- CuGe2As3 [Cc], (010) surface, 11.9 Å film: HSEsol (remark: doubtful: so small a gap may close between the k-points) theoretical bandgap 0.06 eV
- ZnWO4 [P2/c]: r²SCAN lattice constant a 4.674 Å, cell parameter along the b axis 5.725 Å, unit-cell edge length c 4.913 Å, angle between the a and c axes of the conventional cell 90.58 degrees [experimental value: a = 4.68, b = 5.712, c = 4.933 Å (wolframite, powder x-ray diffraction, on the paper's own axes)]
- tetragonal MoPd<sub>6</sub>Al [P4/mmm, tetragonal], substitutional Pb on the Mo site, site fraction 1/4: MACE-MPA-0 (machine-learned potential) substitution energy E<sub>sub</sub> -0.71 eV
- orthorhombic Hf<sub>2</sub>ZrFe<sub>6</sub>Al<sub>3</sub> [Immm, orthorhombic]: r²SCAN (remark: doubtful: the cells may be in different spin or electronic states, so their differences needn't come from the stated change) magnetic moment per atom 0.99 Bohr magnetons per atom
- Ge3Si5 [I-42m], Ga substituting for Ge (site 1 of 2), 1 in 12: GFN1-xTB (tight binding) theoretical E<sub>LUMO</sub> − E<sub>HOMO</sub> 0.000 eV
- monoclinic Ba<sub>2</sub>Sr<sub>4</sub>N<sub>3</sub>H<sub>3</sub> [C2/m, monoclinic]: r²SCAN formation energy from the elements -0.70 eV atom⁻¹
- tetragonal BaGa<sub>4</sub> [I4/mmm, tetragonal], (100) surface plane, 9.1-Å-thick slab: PET-MAD-S 1.6 (machine-learned potential) E<sub>surf</sub> 0.77 J/m^2
- CaTiGeO5 [C2/c], Bi substituting for Ge, 1 in 4: r2SCAN+rVV10 cell spin magnetic moment 1 Bohr magnetons, maximum spin magnetic moment on a single atom 0.273 Bohr magnetons
- trigonal BaScP<sub>2</sub>O<sub>8</sub> [P-3m1, trigonal], neutral H at an interstitial site, 36-atom simulation cell, with respect to the elemental phases: SevenNet-l3i5 (machine-learned potential) defect formation energy -2.41 eV
- hexagonal Cu<sub>3</sub>Sn [P6<sub>3</sub>/mmc, hexagonal], substitutional Mn on the Cu site, dopant: Mn, 8.33%: r2SCAN+rVV10 density of states within about 0.4 eV of the Fermi energy 0.273 states/eV per atom, spin polarisation near the Fermi level -5.16 %, cell spin magnetic moment 3.794 Bohr magnetons, maximum spin magnetic moment on a single atom 3.838 Bohr magnetons
- hexagonal tungsten disilicide, substitutional Mo on the Si site, site fraction 1/18: PET-MAD-S 1.6 (machine-learned potential) substitution energy E<sub>sub</sub> 2.00 eV
- Ga5N2PAs2 [R3m], Si substituting for As (site 2 of 2), 1 in 8: r²SCAN lattice constant a 3.643 Å, unit-cell edge length c 45.32 Å, average nearest-neighbor distance at the 4-coordinate dopant site 2.325 Å, relative variation of the volume per atom -0.442 %
- V6RhPt [Pm-3]: r²SCAN density of states within about 0.4 eV of the Fermi energy 1.049 states/eV per atom
- orthorhombic La<sub>2</sub>Au<sub>3</sub>Cu [Pmm2, orthorhombic], neutral vacancy on the Cu sublattice, calculated in a cell of 24 atoms: GGA-PBEsol density of states within about 0.4 eV of the Fermi energy 0.708 states/eV per atom
- MgY5Sc4 [P4/mmm], (110) surface, 9.7 Å film: HISS theoretical bandgap 0.00 eV
- tetragonal CrFePd<sub>6</sub> [P4/mmm, tetragonal]: GGA-PBEsol formation energy from the elements -0.06 eV atom⁻¹